Within SCAN, double perovskite La2FeCoO6 (R-3, No. 148) (-2.25% uniaxial strain along [0001]) is found to have a largest atomic spin magnetic moment of 3.963 μB.
Ti2MoNi (P4/mmm) was studied in EAM (force field), where its volume per atom equals 15 Å³ per atom.
F8 Nb1 Sc1 (Amm2, No. 38) was studied in HSE06+D3, where its density ρ equals 3.977 g cm⁻³, its ⟨d_NN⟩ equals 1.944 Å, its lattice parameter a equals 6.961 Å, its b-axis length equals 6.240 Å, its c equals 5.573 Å and its avg. NN distance at the Sc site (6 neighbors) equals 2.078 Å.
Within HSE06, ilmenite-type zinc metatitanate (R-3, No. 148) is found to have a calculated minimum vertical band gap of 4.861 eV and an orientationally averaged effective hole mass (harmonic average) of 1.347 m_0. In the lab, it shows a band gap of 3.06 eV.
Within EAM (force field), copper is found to have a volume per atom of 12 Å³ per atom. In experiments on Cu (Fm-3m), the volume is 11.81 Å³/atom (diffraction).
Within r2SCAN, Cu1 In1 Pd2 (P4/mmm, No. 123) is found to have a volume per atom of 15 Å³ per atom.
CH4N2Se (P4/nmm) (at 1 GPa) was studied in GLLB-SC, where its calculated minimum vertical band gap equals 6.036 eV.
Within MACE-MPA-0 (machine-learned potential), UHg2 (P6/mmm) is found to have a volume per atom of 23 Å³ per atom. In experiments on it, the volume is 23.00 Å³/atom (diffraction).
As3 Ga4 In1 N2 (R3m, No. 160) (+1.2% uniaxial strain along [11-20]) was studied in PET-MAD-S 1.6 (machine-learned potential), where its E_strained − E_unstrained equals 0.601 meV per atom and its uniaxial stress (tension positive) equals 0.911 GPa.
In3BAs4 (Imm2) was studied in r2SCAN, where its density ρ equals 5.313 g cm⁻³, its ⟨d_NN⟩ equals 2.394 Å, its lattice parameter a equals 3.971 Å, its b-axis length equals 12.34 Å, its c equals 8.357 Å and its average first-shell bond length around the As site equals 2.512 Å.
Al5 Mg1 Sc4 (P4/mmm, No. 123) was studied in r2SCAN+D3(BJ), where its electronic DOS in a window of about ±0.2 eV centered on the Fermi energy equals 0.504 states/eV per atom.
Within LDA, TaNbTe8 (P422) (remark: doubtful: it includes the strain energy of another functional's geometry) is found to have a ΔH_f of -0.3 eV/atom.